C22H14N2 (P21/c): calculated and measured properties

Volume: calculated: rVV10 9.111 Å³/atom; r²SCAN+rVV10 9 Å³/atom; r²SCAN+D3(BJ) 9.056 Å³/atom; PET-MAD-S 1.6+D3(BJ) (machine-learned potential) 9.138 Å³/atom; r²SCAN+D3(BJ)-ATM 9.161 Å³/atom; PBEsol+D3 8.609 Å³/atom; HSE06+D3(BJ) 9.145 Å³/atom; BEEF-vdW 10.25 Å³/atom; DFT-LDA 8.495 Å³/atom; MACE-MPA-0+D3(BJ) (machine-learned potential) 9.395 Å³/atom; HSE06+D3 9.288 Å³/atom | experiment: 9.59 Å³/atom (293 K, diffraction)